First-principles data

| compound | space group | system | method | remark | result | measured |
|---|---|---|---|---|---|---|
| cubic BaTiO3 | - | +1.5% equibiaxial strain in (001) | optB88-vdW | - | electron effective mass m* 0.61 mₑ | BaTiO3 (P4mm): electron mass = 6.5 m_e (n-type) |
| LiC | Immm | -2.25% biaxial strain in the (100) plane | DFT-PBE | - | orientationally averaged effective hole mass (harmonic average) 1.773 mₑ; elastic strain energy 5.596 meV atom⁻¹; average in-plane stress (tensile positive) -3.322 GPa | - |
| hexagonal ordered W0.5Mo0.5S2 | P-6m2 | uniaxial strain ∥ [11-20]: +3%, transverse dimensions constant | rev-vdW-DF2 | - | avg. NN distance rNN 2.410 angstrom; minimum first-shell distance around S 2.407 angstrom; distance from sulfur to the furthest atom in its first coordination sphere 2.433 angstrom | - |
| trigonal Mo2C | P-31m | - | MACE-MPA-0 (machine-learned potential) | - | E_f -0.15 eV per atom | Mo2C (phase not stated): formation enthalpy = -10.9 kcal/mol (298 K) |
| rutile SnO2 | P42/mnm | P = 12 GPa | DFT (LDA) | - | orientationally averaged effective hole mass (harmonic average) 1.315 mₑ | - |
| rhombohedral InAlZnO4 | R3m | - | DFT (LDA) | - | E_f -2.31 eV per atom | - |
| ZrNiSi2 | P4/mmm | on the lattice of TiNiSi2 | revPBE | - | electronic density of states near the Fermi level (within about 0.2 eV) 0.405 states/eV per atom; mean Fermi speed 5.041 10⁵ m/s; maximum local spin moment 0.000 μB | - |
| MoSnTe4 | P3m1 | - | DFT (r2SCAN) | doubtful: it includes the strain energy of another functional's geometry | E_f 0.00 eV per atom | - |
| GeSi3O8 | C2/m | +2% biaxial strain in the (010) plane, other dimensions held | DFT (r2SCAN) | - | avg. NN distance rNN 1.781 angstrom; minimum first-shell distance around Ge 1.862 angstrom; distance from germanium to the furthest atom in its first coordination sphere 1.942 angstrom | - |
| trigonal Sn2CSi | P3m1 | - | DFT (LDA) | - | electronic density of states near the Fermi level (within about 0.2 eV) 0.350 states/eV per atom | - |
| hexagonal Sr2Y2CP2 | P-6m2 | - | DFT-PBE | - | electronic density of states near the Fermi level (within about 0.2 eV) 0.205 states/eV per atom | - |
| orthorhombic TaW2ZrS8 | Pmm2 | - | GFN1-xTB (tight binding) | - | calculated energy band gap 0.00 eV | - |
| rhombohedral GeHf5N8 | R-3m | - | PET-MAD-S 1.6 (machine-learned potential) | - | lowest optical phonon frequency at Γ (imaginary shown as negative) 73.55 cm^-1 | - |
| triclinic ordered In0.25Al0.5Ga0.25As0.75Sb0.25 | P1 | - | hybrid DFT (HSE06) | - | calculated minimum direct band gap 1.185 eV | - |
| ZrC | P63/mmc | at 10 GPa | DFT-PBE | - | density of states at the Fermi level 0.140 states/eV per atom | - |
| cubic ScSi3 | Pm-3m | - | DFT (LDA) | - | longitudinal wave speed cL in a polycrystal 6.923 km s⁻¹; transverse sound velocity vt of the polycrystalline aggregate 3.789 km s⁻¹; Debye temperature (elastic) 512.3 K | - |
| tetragonal Ni6SbSe2 | I4mm | lattice fixed to that of Ni6SbTe2 | PW91 | - | electronic density of states near the Fermi level (within about 0.2 eV) 0.869 states/eV per atom | - |
| trigonal SnPtSe4 | P-3m1 | - | r2SCAN+rVV10 | - | average volume per atom 23.8 Å³ per atom | - |
| trigonal Se | - | P = 4.5 GPa | PBE+D3(BJ) | - | lattice parameter a 3.813 angstrom; c lattice constant 5.160 angstrom; density 6.056 g cm⁻³; avg. NN distance rNN 2.468 angstrom; minimum first-shell distance around Se 2.468 angstrom; distance from selenium to the furthest atom in its first coordination sphere 2.468 angstrom | Se (gray (metallic), hexagonal, P3121) at ambient pressure: density = 4.81 g/cm³ (293 K); Se (trigonal chain structure, P3121) at ambient pressure: a = 4.368, c = 4.958 Å (x-ray diffraction) |
| cubic Li2AgIn | F-43m | - | DFT-PBEsol | - | electronic density of states near the Fermi level (within about 0.2 eV) 0.319 states/eV per atom; mean Fermi speed 10.42 10⁵ m/s | - |
| monoclinic Pd3NiGe2Si2 | Pm | - | DFT (LDA) | doubtful: it includes the strain energy of another functional's geometry | E_f -0.49 eV per atom | - |
| Cd4Hg2SSe5 | P3m1 | -0.5% uniaxial strain along [0001] | PET-OMat-S (machine-learned potential) | - | average volume per atom 29.5 Å³ per atom | - |
| orthorhombic InAl2N3 | Cmc21 | +2% equibiaxial strain in (001) | PET-OMat-S (machine-learned potential) | - | elastic strain energy 10.83 meV atom⁻¹; average in-plane stress (tensile positive) 6.835 GPa | - |
| tetragonal SrAl2SnO6 | P4/mmm | - | DFT (LDA) | - | electronic density of states near the Fermi level (within about 0.2 eV) 0.286 states/eV per atom | - |
| β-Sn3N4 | P63/m | - | DFT (r2SCAN) | - | compression modulus 126 GPa | Sn3N4 (γ, spinel, Fd-3m): bulk modulus = 149 GPa (equation of state) |
| tetragonal Ca2FeTaO6 | P4/mmm | - | LAK | - | magnetization M 0.49 μB/atom | - |
| tetragonal Cu2CaSiTe4 | I-42m | - | DFT-PBEsol | - | electron effective mass m* 0.52 mₑ | - |
| TiNbCo4Al2 | Pmm2 | - | DFT (r2SCAN) | - | electronic density of states near the Fermi level (within about 0.2 eV) 0.837 states/eV per atom | - |
| orthorhombic Al2Mo | Fmmm | - | DFT-PBEsol | without LO-TO splitting | highest Γ-point phonon frequency 330 cm^-1 | - |
| tetragonal CePt2Si2 | P4/nmm | - | DFT-PBE | - | electronic density of states near the Fermi level (within about 0.2 eV) 1.082 states/eV per atom | - |
| tetragonal ordered W0.875Mo0.125 | P-4m2 | - | GFN1-xTB (tight binding) | - | average volume per atom 17.8 Å³ per atom | - |
| trigonal BaAuInAs2 | P3m1 | +1.5% [0001] uniaxial strain | DFT-PBEsol | without LO-TO splitting | highest Γ-point phonon frequency 197 cm^-1 | - |